Simulation summary

| Compound | Space group | System | experimental value | Theory | Remark | Result |
|---|---|---|---|---|---|---|
| PbZn3Te2Se2 | Cmm2 | - | - | PET-OMat-S (machine-learned potential) | - | heat of formation -0.46 eV atom⁻¹ |
| CaCuIn2 | Cmcm | - | - | vdW-DF-cx | - | DOS within ~0.2 eV of E_F 0.300 states/eV per atom |
| CuS2Sc | R-3m | - | CuS2Sc (P3m1): volume 18.40 Å³/atom (diffraction) | PET-OMat-S (machine-learned potential) | - | mean atomic volume 22.0 Å3/atom |
| CdMn2SnO6 | R3 | on the lattice of ZnMn2SnO6 | - | DFT (LDA) | - | net magnetic moment μ 0.79 μ_B/atom |
| CuGa3P2S2 | P-4m2 | - | - | DFT (LDA) | - | calculated energy gap 0.61 eV |
| CN3TaTi3 | P-6m2 | - | - | DFT-PBEsol | without LO-TO splitting | highest optical phonon frequency at Γ 663 cm^-1 |
| ordered HgTe0.25Se0.75 | Pm | - | - | rVV10 | - | Voigt–Reuss–Hill shear modulus 7.38 GPa; VRH-averaged elastic modulus E 20.07 GPa; highest Γ-point phonon frequency of the simulation cell 171.1 cm^-1; ΔH_mix relative to HgSe (Pnma) and HgTe (Pnma) 5.393 meV/atom; Poisson's ratio ν_H in the Hill approximation 0.359 |
| CuHg2GaTe4 | Cm | - | - | DFT-r2SCAN | - | ρ_calc 6.950 g/cc; ⟨d_NN⟩ 2.654 Å; unit-cell edge length a 16.54 Å; lattice constant b 4.433 Å; c 7.643 Å; β (conventional cell) 117.0 ° |
| TiSn3S5Se3 | P3m1 | - | - | DFT-HSE06 | doubtful: it includes the strain energy of another functional's geometry | heat of formation -0.60 eV atom⁻¹ |
| CHf2N2Ta2 | Imm2 | - | - | PET-OMat-S (machine-learned potential) | - | lowest zone-center optical phonon frequency (negative if imaginary) 116.9 cm^-1 |
| MoO8V2 | Cmm2 | ε_[010] = -1.5%, uniaxial | - | MACE-MPA-0 (machine-learned potential) | - | strain energy 1.697 meV/atom; uniaxial stress (+ tensile, − compressive) -2.486 GPa |
| gamma-CMo | P-6m2 | - | - | MS2 | - | DOS within ~0.2 eV of E_F 0.199 states/eV per atom; average electron speed at the Fermi level 5.706 10⁵ m/s |